{"compound": "CsRb3O4", "space_group": "C2", "method": "r2SCAN meta-GGA", "mean Cs–neighbor distance (6 nearest neighbors) [Å]": 2.948, "mean Rb–neighbor distance (6 nearest neighbors) [Å]": 2.868}
{"compound": "D022 TaPt3", "system": "at the lattice parameters of VPt3", "method": "SCAN+rVV10", "density of states N(E) averaged over approximately E_F ± 0.2 eV [states/eV per atom]": 0.347, "mean Fermi speed [10⁵ m/s]": 6.107}
{"compound": "Ba2MgSe2Cl2", "space_group": "I4/mmm", "method": "r2SCAN meta-GGA", "average electronic part of the relative permittivity": 3.920, "directionally averaged long-wavelength refractive index": 1.980, "double refraction (n_e − n_o)": -0.108}
{"compound": "KBiO2", "space_group": "C2/c", "system": "under biaxial strain of +2% in the (010) plane", "method": "DFT-LDA", "remark": "doubtful: it relaxed to a cell whose proportions differ from the given one's by over 8%", "strain-induced change in total energy [meV per atom]": 5.360, "mean in-plane stress σ_∥ (positive = tensile) [GPa]": 2.450}
{"compound": "LuBi2O4Cl", "space_group": "P4/mmm", "method": "PBEsol+D3(BJ)+U", "mean atomic volume [Å³/atom]": 16, "measured": "volume 16.18 Å³/atom (diffraction)"}
{"compound": "BaSrPd2Ge6", "space_group": "Amm2", "method": "WC", "density of states N(E) averaged over approximately E_F ± 0.4 eV [states/eV per atom]": 0.339}
{"compound": "CaPd2Al", "space_group": "Pmmn", "method": "PET-OMat-S (machine-learned potential)", "formation enthalpy [eV/atom]": -0.8}
{"compound": "W4Nb3", "space_group": "R-3m", "system": "on the lattice of Ta4Nb3", "method": "DFT (PBEsol)", "intrinsic resistivity at 300 K [uOhm cm]": 6}
{"compound": "SrZn2PbTeSe3", "space_group": "Pm", "method": "PET-OMAD-S (machine-learned potential)", "remark": "without LO-TO splitting", "maximum zone-center phonon frequency (no LO-TO splitting) [cm⁻¹]": 230}
{"compound": "GaAlB2As2P2", "space_group": "Pm", "method": "DFT-LDA", "highest zone-center phonon frequency of the computed cell [cm⁻¹]": 688.4, "G_VRH [GPa]": 72.08, "Young's modulus (Voigt–Reuss–Hill average) [GPa]": 175.4, "isotropic Poisson ratio (VRH)": 0.217, "empirical Vickers hardness estimate [GPa]": 10.88, "polycrystalline longitudinal sound velocity [km/s]": 6.924}
{"compound": "Sc2C", "space_group": "Fd-3m", "method": "DFT (PBEsol)", "bulk elastic modulus [GPa]": 86}
{"compound": "Ag3Zn", "space_group": "I4/mmm", "method": "HSE06 hybrid DFT", "lowest optical-branch frequency at the BZ center (negative for an imaginary mode) [cm⁻¹]": 88.42}
{"compound": "Zr3AgAl3Si2", "space_group": "P-62m", "method": "optB86b-vdW", "calculated bandgap [eV]": 0.0}
{"compound": "BaLaCoO4", "space_group": "I4mm", "method": "r2SCAN meta-GGA", "mean atomic volume [Å³/atom]": 14}
{"compound": "ZrNbMo", "space_group": "P3m1", "method": "DFT-LDA", "density of states N(E) averaged over approximately E_F ± 0.2 eV [states/eV per atom]": 1.119, "mean Fermi speed [10⁵ m/s]": 3.877}
{"compound": "Ti2Mn2AlGa3", "space_group": "I4mm", "method": "DFT (PBEsol)", "density of states N(E) averaged over approximately E_F ± 0.4 eV [states/eV per atom]": 0.681, "spin polarization near E_F [%]": -8.22, "G_VRH [GPa]": 75.47, "Young's modulus (Voigt–Reuss–Hill average) [GPa]": 190.4, "highest zone-center phonon frequency of the computed cell [cm⁻¹]": 321.9, "max. atomic spin moment m_s [Bohr magnetons]": 2.395}